{"formula": "CrNi6P", "sg": "P4/mmm, No. 123", "xc": "DFT-r2SCAN", "density [g/cm³]": 8.373, "mean NN distance [Å]": 2.438, "lattice parameter a [Å]": 3.529, "c-axis lattice parameter [Å]": 6.929, "average distance from the P site to its 12 nearest neighbors [Å]": 2.444}
{"formula": "SiH4", "sg": "I-43m", "xc": "rVV10", "remark": "doubtful: two programs disagree under rVV10", "cell volume per atom [A^3/atom]": 13}
{"formula": "Ta3MoN2", "sg": "P3m1", "case": "+1.5% biaxial strain in the (0001) plane", "xc": "DFT-r2SCAN", "cell volume per atom [A^3/atom]": 13}
{"formula": "Ag2Br4Zn", "sg": "Aem2, No. 39", "xc": "PET-MAD-S 1.6 (machine-learned potential)", "lowest zone-center optical phonon frequency (negative if imaginary) [1/cm]": 10.44}
{"formula": "BaTa2Sb2O11", "sg": "Cm", "xc": "DFT-r2SCAN", "average distance from the Ba site to its 6 nearest neighbors [Å]": 2.804}
{"formula": "C4H20Cl6Ir2O6", "sg": "P-1, No. 2", "case": "at p = 2 GPa", "xc": "rVV10", "theoretical E_g^dir [eV]": 1.980}
{"formula": "CdNi5", "sg": "Cmmm, No. 65", "xc": "DFT-r2SCAN", "remark": "doubtful", "formation enthalpy [eV/atom]": 0.1}
{"formula": "In3Se", "sg": "I4/mmm", "xc": "r2SCAN+SOC", "remark": "doubtful: it includes the strain energy of another functional's geometry", "total-energy difference E − E_Imm2 [meV/atom]": 122.1}
{"formula": "Cd4HgSe5", "sg": "I-4, No. 82", "xc": "DFT-r2SCAN", "hole effective mass (harmonic mean over directions) [m0]": 0.169}
{"formula": "Al2InO6Sc", "sg": "P-3m1, No. 164", "xc": "DFT-PBEsol", "cell volume per atom [A^3/atom]": 11}
{"formula": "Ag6Ge2O7", "sg": "P21, No. 4", "case": "uniaxial strain ε = -1% along [001]", "xc": "DFT-HSE06", "cell volume per atom [A^3/atom]": 15, "observed": "unstrained Ag6Ge2O7 (P21): volume 14.50 Å³/atom (diffraction)"}
{"formula": "NiAs-type MgTe", "case": "uniaxial strain ε = -1% along [1-100]", "xc": "MACE-MPA-0+D3(BJ) (machine-learned potential)", "cell volume per atom [A^3/atom]": 25, "observed": "unstrained MgTe (P63mc): volume 32.42 Å³/atom (diffraction)"}
{"formula": "ZnHfSe3", "sg": "R-3", "case": "at 6 GPa", "xc": "DFT-PBEsol", "hole effective mass (harmonic mean over directions) [m0]": 0.326}
{"formula": "Ga4SSe3", "sg": "P63mc, No. 186", "case": "uniaxial strain ε = -1.2% along [1-100]", "xc": "rev-vdW-DF2", "cell volume per atom [A^3/atom]": 24}
{"formula": "F6H8N2Ti", "sg": "P-3m1, No. 164", "case": "at p = 3 GPa", "xc": "DD-r2SCANH", "threshold energy for strong absorption (10 per micrometer) [eV]": 10.24, "reflectivity at 589 nm [%]": 3.539, "589 nm refractive index": 1.463, "imaginary refractive index (589 nm)": 0.000, "193 nm refractive index": 1.535, "imaginary refractive index (193 nm)": 0.000}
{"formula": "MgZn3Se4", "sg": "Cc", "xc": "DFT-PBEsol", "cell volume per atom [A^3/atom]": 23}